We ran r2SCAN+rVV10, Reuss's bound, as under hydrostatic pressure on Ca₂CuO₃ (calcium copper oxide) (Immm, #71) and found that its bulk modulus is 124 GPa.
When hcp Cd is calculated with vdW-DF3-opt2, Reuss's bound, as under hydrostatic pressure, the bulk modulus is 44 GPa. Experimentally, it has a bulk modulus of 48 GPa (polycrystal).
We ran r2SCAN+D4 on rhombohedral Sb and found that its bulk modulus is 38 GPa. Experiment gives it a bulk modulus of 38.3 GPa (298 K).
We ran vdW-DF-cx on rhombohedral LaAlO₃ and found that its bulk modulus is 194 GPa. In the lab, it shows a bulk modulus of 190 GPa.
We ran AM05 on C54 TiSi₂ and found that its bulk modulus is 158 GPa. In the lab, TiSi2 (Fddd) shows a bulk modulus of 148.9 GPa (single crystal, Hill average of Nakamura's measured elastic constants).
We ran B3LYP, Reuss's bound, as under hydrostatic pressure on AgAuTe₄ (silver gold telluride) (P2/c, #13) and found that its bulk modulus is 17 GPa. Measurements on it find a bulk modulus of 41.1 GPa (low-pressure monoclinic P2/c, single crystal, 300 K, high-pressure XRD).
We ran PET-OMAD, Reuss's bound at 300 K, on a structure that the potential relaxed and DFT didn't on chalcopyrite CuGaTe₂ and found that its bulk modulus is 52 GPa. Experimentally, CuGaTe2 (I-42d) has a bulk modulus of 44 GPa (chalcopyrite).
When PbFeO(BO₃) (Pnma, #62) is calculated with RPBE, Reuss's bound, as under hydrostatic pressure, the bulk modulus is 31 GPa.